Crystal  Symmetry  Method  Average volume per atom [A^3/atom]  experiment
KN3  #166  r²SCAN  17  KN3 (I4/mcm): volume = 16.62 Å³/atom (diffraction)
NbFePt2  P4/mmm  r²SCAN  15  -
Sr2CuO3  #71  r2SCAN+rVV10  14  volume = 14.54 Å³/atom (diffraction)
hexagonal Rb2GeF6  #186  r²SCAN  16  volume = 16.35 Å³/atom (diffraction)
TeO2  #4  r2SCAN+rVV10  15  TeO2 (P41212): volume = 14.70 Å³/atom (diffraction)
Y3IrI3  #193  r2SCAN+rVV10  34  -
TaP  #194  r²SCAN  16  -
OsSeS  #31  r²SCAN  17  -
Na21Ba5B24  P4/mmm  r²SCAN  23  -
rutile-type ZrO2  #136  r²SCAN  13  ZrO2 (P21/c): volume = 11.74 Å³/atom (diffraction)
KTiIO6  P312  r2SCAN+rVV10  15  -
rock-salt YbO  -  r2SCAN+rVV10  13  volume = 14.35 Å³/atom (diffraction)
SnSiO4  I41/a  r²SCAN  10  -
SrPdH  #123  r²SCAN  18  -
GeSi2O6  #4  r²SCAN  14  -
La3Yb  #139  r²SCAN  37  -